First-principles data

When SrTiH4 [R-3m] (at 4 GPa) is calculated with DFT (r2SCAN), the DOS near EF (about ±0.2 eV) is 0.313 states/eV per atom.
We ran PBEsol+SOC on AlRh2Mn [P4/mmm] and found that its DOS near EF (about ±0.2 eV) is 0.463 states/eV per atom, its maximum site-projected spin moment is 3.401 μ_B and its largest single-atom μ_orb (magnitude) is 0.029 μ_B.
When AlIn2As2Sb [P-3m1] is calculated with SCAN, the DOS near EF (about ±0.2 eV) is 0.434 states/eV per atom.
We ran DFT (PBEsol) on Al3Co2Fe2Si [P4/mmm] (remark: doubtful) and found that its DOS near EF (about ±0.2 eV) is 0.812 states/eV per atom.
When Ti3C2 [P-3m1] is calculated with DFT (PBEsol), the DOS near EF (about ±0.2 eV) is 0.607 states/eV per atom, the Voigt–Reuss–Hill shear modulus is 78.89 GPa, the Young's modulus (Voigt–Reuss–Hill average) is 204.5 GPa, the stiffness matrix element C11 is 373.5 GPa, the stiffness matrix element C12 is 109.8 GPa and the stiffness matrix element C13 is 78.38 GPa.
We ran DFT-LDA on Co2Y4Mg3 [P2/m] (-1.5% uniaxial strain parallel to [100]) and found that its DOS near EF (about ±0.2 eV) is 0.891 states/eV per atom.
When GaZnCo2Pt2Hf2 [P-4m2] (+1.5% uniaxial strain parallel to [110]) is calculated with TM, the DOS near EF (about ±0.2 eV) is 0.282 states/eV per atom, the spin polarisation near the Fermi level is 73.40 % and the maximum site-projected spin moment is 1.369 μ_B.
In experiments on Al3Zr (I4/mmm), the Young's modulus is 200 GPa (295 K, Berkovich nanoindentation). We ran DFT (PBEsol) on L12 Al3Zr [Pm-3m] and found that its DOS near EF (about ±0.2 eV) is 0.460 states/eV per atom, its Voigt–Reuss–Hill shear modulus is 71.21 GPa, its Young's modulus (Voigt–Reuss–Hill average) is 175.5 GPa, its stiffness matrix element C11 is 189.3 GPa, its stiffness matrix element C12 is 69.28 GPa and its stiffness matrix element C44 is 79.85 GPa.
We ran BEEF-vdW on GaZnHf4N2 [P-6m2] and found that its DOS near EF (about ±0.2 eV) is 0.311 states/eV per atom.
When PdCuSn4 [P4/mmm] is calculated with r²SCAN+SOC, the DOS near EF (about ±0.2 eV) is 0.319 states/eV per atom.
We ran DFT (PBEsol) on RhNi5MnTa [Pmmm] (+0.8% uniaxial strain parallel to [010]) and found that its DOS near EF (about ±0.2 eV) is 0.758 states/eV per atom, its spin polarisation near the Fermi level is 7.95 %, its maximum site-projected spin moment is 3.312 μ_B, its strain energy per atom is 0.585 meV per atom and its uniaxial stress σ (positive in tension) is 2.172 GPa.
We ran DFT (PBEsol) on NiCoFe5 [Cm] (biaxially strained by -1.5% in the (100) plane) and found that its DOS near EF (about ±0.2 eV) is 0.946 states/eV per atom, its spin polarisation near the Fermi level is -44.21 %, its maximum site-projected spin moment is 2.547 μ_B, its strain energy per atom is 5.279 meV per atom and its average in-plane normal stress (+ tensile, − compressive) is -4.729 GPa.